- MgTe in F-43m, -4.5% uniaxial strain along [111], other dimensions held: r2SCAN photon energy at which the absorption coefficient reaches 10 μm⁻¹ 4.179 eV, R at 589 nm 17.49 %, optical constant n at 589 nm 2.438, Im(ñ) at 589 nm 0.000, optical constant n at 193 nm 2.235, Im(ñ) at 193 nm 2.124
- tetragonal MgZnC in P4222: PBEsol photon energy at which the absorption coefficient reaches 10 μm⁻¹ 1.944 eV, R at 589 nm 35.05 %, optical constant n at 589 nm 3.809, Im(ñ) at 589 nm 0.575, optical constant n at 193 nm 1.797, Im(ñ) at 193 nm 2.783
- orthorhombic BaCu2Se2 in Pnma, (001) in-plane biaxial strain of -1.5%: HSE06 photon energy at which the absorption coefficient reaches 10 μm⁻¹ 2.779 eV, R at 589 nm 26.17 %, optical constant n at 589 nm 3.089, Im(ñ) at 589 nm 0.124, optical constant n at 193 nm 2.077, Im(ñ) at 193 nm 1.437
- monoclinic SiH4 in C2/c: mBEEF photon energy at which the absorption coefficient reaches 10 μm⁻¹ 7.666 eV, R at 589 nm 4.512 %, optical constant n at 589 nm 1.539, Im(ñ) at 589 nm 0.000, optical constant n at 193 nm 1.866, Im(ñ) at 193 nm 0.000
- Zn2Cd2S3Se in Pmm2: CAM-B3LYP photon energy at which the absorption coefficient reaches 10 μm⁻¹ 5.230 eV, R at 589 nm 12.29 %, optical constant n at 589 nm 2.080, Im(ñ) at 589 nm 0.000, optical constant n at 193 nm 2.641, Im(ñ) at 193 nm 0.283
- monoclinic Li6Sr4TaNbN8 in C2: HSE06 photon energy at which the absorption coefficient reaches 10 μm⁻¹ 4.245 eV, R at 589 nm 16.92 %, optical constant n at 589 nm 2.397, Im(ñ) at 589 nm 0.000, optical constant n at 193 nm 2.699, Im(ñ) at 193 nm 1.624
- trigonal MgAl2SnO6 in P-3m1: r2SCAN+D3(BJ) photon energy at which the absorption coefficient reaches 10 μm⁻¹ 5.369 eV, R at 589 nm 8.635 %, optical constant n at 589 nm 1.827, Im(ñ) at 589 nm 0.083, optical constant n at 193 nm 1.979, Im(ñ) at 193 nm 0.288
- orthorhombic InSeCl in Pmmn, in the ScSeCl lattice: r2SCAN50 photon energy at which the absorption coefficient reaches 10 μm⁻¹ 5.604 eV, R at 589 nm 13.86 %, optical constant n at 589 nm 2.186, Im(ñ) at 589 nm 0.000, optical constant n at 193 nm 3.329, Im(ñ) at 193 nm 0.792
- tetragonal CaCu2GeSe4 in I-4: PBEsol photon energy at which the absorption coefficient reaches 10 μm⁻¹ 1.018 eV, R at 589 nm 22.65 %, optical constant n at 589 nm 2.479, Im(ñ) at 589 nm 0.847, optical constant n at 193 nm 1.867, Im(ñ) at 193 nm 1.851
- orthorhombic SrCa2WN4 in Pmn21: mBJ photon energy at which the absorption coefficient reaches 10 μm⁻¹ 4.256 eV, R at 589 nm 14.40 %, optical constant n at 589 nm 2.223, Im(ñ) at 589 nm 0.000, optical constant n at 193 nm 2.251, Im(ñ) at 193 nm 0.927
- KAgPtF6 in P312, +2% biaxial strain in the (0001) plane: r2SCAN photon energy at which the absorption coefficient reaches 10 μm⁻¹ 2.530 eV, R at 589 nm 7.752 %, optical constant n at 589 nm 1.772, Im(ñ) at 589 nm 0.000, optical constant n at 193 nm 1.523, Im(ñ) at 193 nm 0.528
- monoclinic CdNb2O6 in C2/m, -3.6% biaxial strain in (001), no Poisson relaxation: DSH photon energy at which the absorption coefficient reaches 10 μm⁻¹ 6.507 eV, R at 589 nm 11.73 %, optical constant n at 589 nm 2.042, Im(ñ) at 589 nm 0.000, optical constant n at 193 nm 2.812, Im(ñ) at 193 nm 0.085
- rhombohedral HfSiC2 in R3m, under uniaxial strain of +1.5% in the [0001] direction: r2SCAN photon energy at which the absorption coefficient reaches 10 μm⁻¹ 2.015 eV, R at 589 nm 35.22 %, optical constant n at 589 nm 3.823, Im(ñ) at 589 nm 0.589, optical constant n at 193 nm 2.709, Im(ñ) at 193 nm 2.020
- hexagonal BiF3 in P63/mmc, pressurized to 2.5 GPa: HSE06 photon energy at which the absorption coefficient reaches 10 μm⁻¹ 6.885 eV, R at 589 nm 8.274 %, optical constant n at 589 nm 1.808, Im(ñ) at 589 nm 0.000, optical constant n at 193 nm 2.354, Im(ñ) at 193 nm 0.000 [measured: BiF3 (cubic, Fm-3m) at ambient pressure: refractive index 1.74 (at 589 nm)]
- cubic Zr4Au4AlGa3 in P-43m, uniaxial [001] strain of +3%, laterally clamped: r2SCANh photon energy at which the absorption coefficient reaches 10 μm⁻¹ 1.428 eV, R at 589 nm 49.42 %, optical constant n at 589 nm 5.405, Im(ñ) at 589 nm 1.312, optical constant n at 193 nm 1.561, Im(ñ) at 193 nm 1.993
- CsICl6 in R-3, -3% biaxial strain in the (0001) plane: DD-RSH-CAM photon energy at which the absorption coefficient reaches 10 μm⁻¹ 4.436 eV, R at 589 nm 12.79 %, optical constant n at 589 nm 2.113, Im(ñ) at 589 nm 0.000, optical constant n at 193 nm 2.862, Im(ñ) at 193 nm 0.921
- monoclinic CdZnPbO4 in P2/m, in the CdZnSnO4 lattice: PBEsol photon energy at which the absorption coefficient reaches 10 μm⁻¹ 2.224 eV, R at 589 nm 20.57 %, optical constant n at 589 nm 2.580, Im(ñ) at 589 nm 0.421, optical constant n at 193 nm 2.255, Im(ñ) at 193 nm 1.125
- triclinic Al3InP4S12Se4 in P1, in the Al3GaP4S12Se4 lattice: PBEsol photon energy at which the absorption coefficient reaches 10 μm⁻¹ 2.876 eV, R at 589 nm 24.54 %, optical constant n at 589 nm 2.964, Im(ñ) at 589 nm 0.004, optical constant n at 193 nm 2.022, Im(ñ) at 193 nm 1.853
- trigonal Li2AgF3 in P-3m1: r2SCANh photon energy at which the absorption coefficient reaches 10 μm⁻¹ 5.185 eV, R at 589 nm 6.078 %, optical constant n at 589 nm 1.654, Im(ñ) at 589 nm 0.000, optical constant n at 193 nm 1.738, Im(ñ) at 193 nm 0.606
- monoclinic PbLaAgSe3 in P21/m: HSE06 photon energy at which the absorption coefficient reaches 10 μm⁻¹ 2.817 eV, R at 589 nm 29.48 %, optical constant n at 589 nm 3.376, Im(ñ) at 589 nm 0.033, optical constant n at 193 nm 1.649, Im(ñ) at 193 nm 1.974
- cubic SiC2N4 in Pn-3m, (111) in-plane biaxial strain of +3.6%: r2SCAN+rVV10 photon energy at which the absorption coefficient reaches 10 μm⁻¹ 4.843 eV, R at 589 nm 7.047 %, optical constant n at 589 nm 1.723, Im(ñ) at 589 nm 0.000, optical constant n at 193 nm 1.708, Im(ñ) at 193 nm 1.248
- Aurivillius-phase BaBi2Nb2O9: TASK photon energy at which the absorption coefficient reaches 10 μm⁻¹ 4.037 eV, R at 589 nm 16.40 %, optical constant n at 589 nm 2.361, Im(ñ) at 589 nm 0.000, optical constant n at 193 nm 2.240, Im(ñ) at 193 nm 1.580
- trigonal KCrOsO6 in P312: r2SCAN photon energy at which the absorption coefficient reaches 10 μm⁻¹ 0.659 eV, R at 589 nm 18.30 %, optical constant n at 589 nm 2.457, Im(ñ) at 589 nm 0.280, optical constant n at 193 nm 1.537, Im(ñ) at 193 nm 0.932
- monoclinic SeOCl2 in P21/m: HSEsol photon energy at which the absorption coefficient reaches 10 μm⁻¹ 4.462 eV, R at 589 nm 11.24 %, optical constant n at 589 nm 2.009, Im(ñ) at 589 nm 0.000, optical constant n at 193 nm 1.483, Im(ñ) at 193 nm 1.075
- Pb5S2SeTe2 in I4mm: PBEsol (remark: doubtful) photon energy at which the absorption coefficient reaches 10 μm⁻¹ 1.058 eV
- MoTe2 in P-6m2, at 2 GPa: DSH photon energy at which the absorption coefficient reaches 10 μm⁻¹ 1.674 eV, R at 589 nm 46.79 %, Im(ñ) at 589 nm 1.524, optical constant n at 193 nm 1.204, Im(ñ) at 193 nm 2.019 [measured: MoTe2 (2H, P63/mmc) at ambient pressure: refractive index 4.84 (at 1550 nm, in the basal plane, spectroscopic ellipsometry)]
- rhombohedral BaNiS2O8 in R-3: PBE0 photon energy at which the absorption coefficient reaches 10 μm⁻¹ 7.827 eV, R at 589 nm 5.553 %, optical constant n at 589 nm 1.617, Im(ñ) at 589 nm 0.000, optical constant n at 193 nm 1.737, Im(ñ) at 193 nm 0.000
- trigonal SrCu2GeS4 in P3221: PBEsol photon energy at which the absorption coefficient reaches 10 μm⁻¹ 1.952 eV, R at 589 nm 33.88 %, optical constant n at 589 nm 3.575, optical constant n at 193 nm 2.333, Im(ñ) at 193 nm 1.631
- monoclinic NaBe2Zn2P3 in C2/m, R-3m ordering, 67% unlike pairs: PBEsol photon energy at which the absorption coefficient reaches 10 μm⁻¹ 2.388 eV, R at 589 nm 33.28 %, optical constant n at 589 nm 3.685, Im(ñ) at 589 nm 0.380, optical constant n at 193 nm 1.047, Im(ñ) at 193 nm 2.600
- Ag3PO4 in P-43n, +0.8% uniaxial strain along [001]: sX-LDA photon energy at which the absorption coefficient reaches 10 μm⁻¹ 4.947 eV, R at 589 nm 10.19 %, optical constant n at 589 nm 1.937, Im(ñ) at 589 nm 0.022, optical constant n at 193 nm 2.328, Im(ñ) at 193 nm 0.487 [measured: unstrained Ag3PO4 (cubic H2_1, P-43n): refractive index 1.975 (at 589 nm)]
- monoclinic Pb2LaNbO6 in C2/m: PBEsol photon energy at which the absorption coefficient reaches 10 μm⁻¹ 3.102 eV, R at 589 nm 23.48 %, optical constant n at 589 nm 2.880, Im(ñ) at 589 nm 0.029, optical constant n at 193 nm 1.872, Im(ñ) at 193 nm 1.656
- cubic Cs3ScF6 in Fm-3m: r2SCAN photon energy at which the absorption coefficient reaches 10 μm⁻¹ 8.014 eV, R at 589 nm 4.376 %, optical constant n at 589 nm 1.529, Im(ñ) at 589 nm 0.000, optical constant n at 193 nm 1.698, Im(ñ) at 193 nm 0.000